We ran HSE06 on Sn3PtS7Te (R3m) (+1% uniaxial strain along [0001]) and found that its calculated band gap is 1.14 eV.
We ran evGW0@r2SCAN on Ca₂CdO₃ (P3̄m1, no. 164) and found that its calculated smallest direct gap is 4.631 eV.
We ran rVV10 on C28H22O2S4 (P21/c) (at 1.5 GPa) (remark: doubtful: two programs disagree under rVV10) and found that its mean electron effective mass is 1.95 electron masses.
When Hf₃ZrS₄Se₄ (P3̄m1, no. 164) is calculated with r2SCAN+D3(BJ), the volume is 23.7 Å³ per atom.
When FeCuSi (Cmcm, no. 63) is calculated with HSEsol, the calculated band gap is 0.00 eV.
When Ti₃Re₈Al (P3m1, no. 156) (-3% (0001) biaxial strain) is calculated with PET-OMat-S (machine-learned potential), the energy relative to the unstrained cell is 34.07 meV/atom and the mean in-plane stress, positive in tension is -11.71 GPa.
We ran SCAN on NbIr (Pmma, no. 51) and found that its reflectance at 589 nm is 53.64 %, its refractive index at 589 nm is 3.798, its extinction coefficient at 589 nm is 3.123, its refractive index at 193 nm is 1.532 and its extinction coefficient at 193 nm is 2.801.
When HP1-SiS₂ (P2₁/c, no. 14) (-3.6% strain along [001], no Poisson relaxation) is calculated with HSE06+D3, the calculated band gap is 4.21 eV.
We ran r²SCAN on Ga₆N₂P₃Sb (Pm, no. 6) (remark: doubtful: the result may have an error that comes from the set-up or the analysis) and found that its mean distance from the Ga site to its first shell of neighbours is 2.217 Å.
We ran HSE06 on Hf2Mg2C (R-3m) (remark: without LO-TO splitting) and found that its highest zone-center phonon frequency is 616 cm⁻¹.
We ran r²SCAN on Ru₄AuGa₅ (P4/mmm, no. 123) and found that its formation energy is -0.29 eV per atom.
We ran PBEsol on UPtIn (P6̄2m, no. 189) and found that its density of states within about 0.2 eV of the Fermi level is 2.136 states/eV per atom, its spin polarisation near the Fermi level is 80.53 % and its largest spin moment on one atom is 1.929 μB.
When Li₃MgRe₂Pd₁₈ (I4mm, no. 107) is calculated with r²SCAN, the density is 11.04 g/cm³, the mean distance to the nearest neighbour is 2.702 Å, the lattice constant a is 5.482 Å, the lattice constant c is 23.34 Å and the mean distance from the Re site to its 12 nearest neighbours is 2.715 Å.
When Co₄Pd (I4/mmm, no. 139) ((100) biaxial strain, ε∥ = +1.5%, ε⊥ = 0) is calculated with PBEsol, the net magnetic moment is 1.45 μB per atom.
We ran HSE06 on antiperovskite Ca3SnO (Pm-3m) (+1.5% uniaxial strain along [111]) and found that its lattice constant a is 4.850 Å, its density is 3.712 g/cm³, its mean distance to the nearest neighbour is 2.622 Å, its shortest distance from Sn to its first shell of neighbours is 3.409 Å, its longest distance from Sn to its first shell of neighbours is 3.449 Å and its mean transverse strain is -0.221 %. Experiment gives unstrained Ca3SnO (cubic antiperovskite, Pm-3m) a = 4.83 Å.
When cubic antiperovskite Ca₃GeO is calculated with PBEsol, the reflectance at 589 nm is 38.04 %, the refractive index at 589 nm is 3.300, the extinction coefficient at 589 nm is 1.677, the refractive index at 193 nm is 1.200 and the extinction coefficient at 193 nm is 1.554.